Computed values

* SnZrS2TeSe, 2D form: r2SCAN meta-GGA (remark: doubtful: it includes the strain energy of another functional's geometry) formation energy per atom -0.92 eV atom⁻¹
* GaAl3PSbAs2 (space group Amm2): rSCAN (remark: doubtful: it includes the strain energy of another functional's geometry) formation energy per atom -0.51 eV atom⁻¹
* RuSe2 (space group Pa-3): PET-MAD-S 1.6 (machine-learned potential) formation energy per atom -0.53 eV atom⁻¹ [measured: formation enthalpy = -162.1 kJ/mol (298.15 K, static decomposition pressures)]
* CuCa2O2Br2 (space group No. 139), 2D form, 1-layer-thick film: r²SCAN+D3(BJ) formation energy per atom -2.22 eV atom⁻¹
* AlGa2InO6 (space group No. 146): MACE-MPA-0 (machine-learned potential) formation energy per atom -2.19 eV atom⁻¹
* Au3Pt5 (space group No. 139): PET-OMAD-S (machine-learned potential) formation energy per atom 0.06 eV atom⁻¹
* Pd5ScI2 (space group No. 139): PBE+D3(BJ) formation energy per atom -0.62 eV atom⁻¹
* AlYSi (space group No. 63): DFT (PBE) formation energy per atom -0.64 eV atom⁻¹
* AuNa3 (space group No. 225): DFT (PBEsol) formation energy per atom -0.13 eV atom⁻¹
* Sn2Hf2Se5S3, 2D form: SCAN (remark: doubtful: it includes the strain energy of another functional's geometry) formation energy per atom -0.92 eV atom⁻¹
* In4GaYN6 (space group No. 164): PET-OMAD-S+D3(BJ) (machine-learned potential) formation energy per atom -0.32 eV atom⁻¹
* calcite-type InBO3 (space group R-3c): revTPSS formation energy per atom -2.03 eV atom⁻¹
* rock salt lead(II) selenide: PET-OMat-S (machine-learned potential) formation energy per atom -0.57 eV atom⁻¹ [measured: formation enthalpy = -24.6 kcal/mol (clausthalite)]
* InMg10As (space group No. 38): r2SCAN meta-GGA (remark: doubtful: it includes the strain energy of another functional's geometry) formation energy per atom -0.05 eV atom⁻¹
* W2Ti (space group No. 69): PET-MAD-S 1.6 (machine-learned potential) formation energy per atom -0.07 eV atom⁻¹
* Na6AsPS8 (space group No. 81): PET-OMat-S+D3(BJ) (machine-learned potential) formation energy per atom -0.96 eV atom⁻¹
* HgCdCr12Ge2 (space group No. 202): DFT (PBEsol) formation energy per atom 0.18 eV atom⁻¹
* ScGe2SbTe5 (space group No. 156): DFT (PBEsol) (remark: doubtful: it includes the strain energy of another functional's geometry) formation energy per atom -0.40 eV atom⁻¹
* Na3AgLi4S4 (space group P-43m): DFT (PBE) formation energy per atom -1.03 eV atom⁻¹
* Tl3NSeS2 (space group No. 8): DFT (PBE) formation energy per atom 0.09 eV atom⁻¹
* CuSnO2 (space group P4mm), sheet, 1 layer: vdW-DF (remark: doubtful: it includes the strain energy of another functional's geometry) formation energy per atom -0.82 eV atom⁻¹
* Ga4TeSe3 (space group No. 10), 2D form, 1-layer-thick film: SevenNet-0+D3(BJ) (machine-learned potential) formation energy per atom -0.45 eV atom⁻¹
* SnGeCSiO8 (space group Imm2): r²SCAN+D3(BJ) (remark: doubtful: it includes the strain energy of another functional's geometry) formation energy per atom -1.71 eV atom⁻¹
* η-Sn4Au (space group No. 68): DFT (PBE) (remark: doubtful: it includes the strain energy of another functional's geometry) formation energy per atom 0.01 eV atom⁻¹ [measured: Sn4Au (phase not stated): formation enthalpy = -9.25 kcal/mol (298.15 K)]
* NbScSi4 (space group No. 38): DFT-LDA (remark: doubtful: it includes the strain energy of another functional's geometry) formation energy per atom -0.59 eV atom⁻¹
* Al8C3Si2Ge (space group Cm): PET-MAD-S 1.6 (machine-learned potential) formation energy per atom 0.10 eV atom⁻¹
* Al5GaAs6 (space group No. 25): DFT (PBEsol) (remark: doubtful: it includes the strain energy of another functional's geometry) formation energy per atom -0.41 eV atom⁻¹
* WMo3Si8 (space group No. 71): PET-MAD-S 1.6 (machine-learned potential) formation energy per atom -0.43 eV atom⁻¹
* Ga2AlB3N6 (space group No. 8): WC (remark: doubtful: it includes the strain energy of another functional's geometry) formation energy per atom -0.65 eV atom⁻¹
* SrPbZrHfO6 (space group I-4): DFT (PBEsol) formation energy per atom -2.99 eV atom⁻¹
* SrIn2S4 (strontium thioindate) (space group No. 66): PBE+D3(BJ) (remark: doubtful: it includes the strain energy of another functional's geometry) formation energy per atom -1.17 eV atom⁻¹
* MoNbSe4 (space group No. 8): DFT-LDA (remark: doubtful: it includes the strain energy of another functional's geometry) formation energy per atom -0.79 eV atom⁻¹